First-principles data

At the r²SCAN level, InGa6As4Sb3 [Cm] shows a heat of formation of -0.3 eV/atom. According to WC, CoCN2 [P63/mmc] has an electronic DOS in a window of about ±0.2 eV centered on the Fermi energy of 0.377 states/eV per atom. At the HSE03+SOC level, CdAg [P4/mmm, #123] shows an electronic DOS in a window of about ±0.2 eV centered on the Fermi energy of 0.237 states/eV per atom and an average vF of 16.43 10⁵ m/s. At the PBEsol level, Au₃Ni [I4/mmm, #139] (remark: doubtful) shows an average vF of 5.551 10⁵ m/s. According to PBEsol+SOC, AlGaYLa [F4̄3m, #216] has an atomic volume of 24 Å^3/atom. At the r²SCAN level, SnPbGe4 [Imm2] (+4.5% shear strain between [010] and [100]) shows an electronic DOS in a window of about ±0.2 eV centered on the Fermi energy of 0.130 states/eV per atom, an energy difference ΔE with respect to the unstrained lattice of 3.936 meV per atom and a τ of 1.009 GPa. According to r²SCAN, NbRh2 [Cmmm] has a lowest q = 0 optical phonon frequency ν_opt (minus sign if imaginary) of 96.38 cm⁻¹. According to PBEsol, InScK₂O₄ [P2/m, #10] has an isotropic shear modulus μ (Hill approximation) of 56.96 GPa, a VRH-averaged elastic modulus E of 143.7 GPa, a polycrystalline Poisson's ratio ν (Hill average) of 0.261, a longitudinal sound velocity vl (polycrystalline) of 6.259 km s⁻¹ and a polycrystalline transverse sound velocity of 3.558 km s⁻¹. At the HSE06 level, OsBeGe [I4mm, #107] (on the lattice of BeOsSi) shows a calculated direct band gap of 2.373 eV. At the r²SCAN level, ordered In₀.₄Ga₀.₄Al₀.₂As [I4̄m2, #119] shows a lowest q = 0 optical phonon frequency ν_opt (minus sign if imaginary) of 49.45 cm⁻¹. According to PET-OMat-S (machine-learned potential), Mn₂CaSb₂ [P2₁/m, #11] (remark: doubtful: it relaxed to a cell whose proportions differ from the given one's by over 8%) has a lowest q = 0 optical phonon frequency ν_opt (minus sign if imaginary) of 58.59 cm⁻¹. According to r²SCAN, PtRh₃Ir₂Ti₂ [Fmmm, #69] has an average distance between Rh and its 12 nearest neighbours of 2.718 Å. According to ωB97X, Al₂GaPAs₂ [P3m1, #156] (-1.2% biaxial strain in the (0001) plane) has an atomic volume of 22 Å^3/atom. According to PBEsol, Zn₂Rb₂OSe₂ [C2/m, #12] (+2% uniaxial strain along [100], other dimensions held) has a static dielectric constant of 10. At the HSE06 level, ZrAgZn2 [F-43m] shows a stiffness matrix element C44 of 52.85 GPa, a polycrystalline Poisson's ratio ν (Hill average) of 0.362, a longitudinal sound velocity vl (polycrystalline) of 4.336 km s⁻¹, a polycrystalline transverse sound velocity of 2.015 km s⁻¹ and a Debye temperature from elastic wave velocities of 262.2 K. According to SevenNet-0+D3(BJ) (machine-learned potential), BiBa₄AsO₈ [Cmmm, #65] has an atomic volume of 17 Å^3/atom. Measurements on RuO2 (P42/mnm) find a formation enthalpy of -305.1 kJ/mol (298 K, Kubaschewski thermochemical tables). At the r2SCAN+D3(BJ) level, RuO₂ [P4₂/mnm, #136] shows a heat of formation of -1.2 eV/atom. At the PBEsol level, TiAlC [P4/nmm] (remark: without LO-TO splitting) shows a maximum zone-center phonon frequency (no LO-TO splitting) of 686 cm⁻¹. According to WC, YLa₂O₃ [P3̄m1, #164] has an electronic DOS in a window of about ±0.2 eV centered on the Fermi energy of 0.479 states/eV per atom. According to r²SCAN, InK₃Br₄ [I4/mmm, #139] (+3.6% biaxial strain in the (001) plane) has a lowest q = 0 optical phonon frequency ν_opt (minus sign if imaginary) of -36.04 cm⁻¹, a direction-averaged optical dielectric constant of 3.032 and a n_avg (long-wavelength limit, mean over directions) of 1.741. According to HSE06, CoSiN₂ [P6₃/mmc, #194] has an electronic DOS in a window of about ±0.2 eV centered on the Fermi energy of 0.479 states/eV per atom, an isotropic shear modulus μ (Hill approximation) of 87.26 GPa, a VRH-averaged elastic modulus E of 230.2 GPa, a stiffness matrix element C11 of 257.0 GPa, a stiffness matrix element C12 of 90.41 GPa and a stiffness matrix element C13 of 205.1 GPa. According to mBEEF, Sr₂Se₃ [I4₁md, #109] (at 2 GPa) has an atomic volume of 28 Å^3/atom. According to r²SCAN, ordered In₀.₈Al₀.₂P₀.₂As₀.₈ [I4̄m2, #119] (on the lattice of In4AlPSb4) has a ⟨dNN⟩ of 2.729 Å and an average distance from the As site to its 4 nearest neighbors of 2.755 Å. According to r²SCAN, NiCoW₂ [Pmm2, #25] (on the lattice of W2RuNi) has a lowest q = 0 optical phonon frequency ν_opt (minus sign if imaginary) of 56.04 cm⁻¹.